DFT results

DFT-PBE run on BiSb3Se6, two-dimensional (2D) nanosheet (remark: doubtful: the cells may differ in a second way, such as a distortion that only some of them made, so their differences needn't come from the stated change) finished: thickness d from the bottommost to the topmost atom = 6.265 angstrom, b lattice parameter = 21.32 angstrom
DFT (LDA) run on monoclinic SnSi3O8 (C2/m) finished: Sn-site bond length averaged over the 6 nearest neighbours = 2.005 angstrom
MACE-MPA-0 (machine-learned potential) run on hexagonal LiFeN (P63mc), uniaxial [0001] strain of -0.75% (remark: doubtful: it relaxed to a cell whose proportions differ from the given one's by over 8%) finished: volume = 10.3 A^3/atom
DFT-PBEsol run on monoclinic CO2 (C2/c) finished: volume = 7.7 A^3/atom; vs measured: CO2 (Pa-3): volume 14.82 Å³/atom (150 K, diffraction)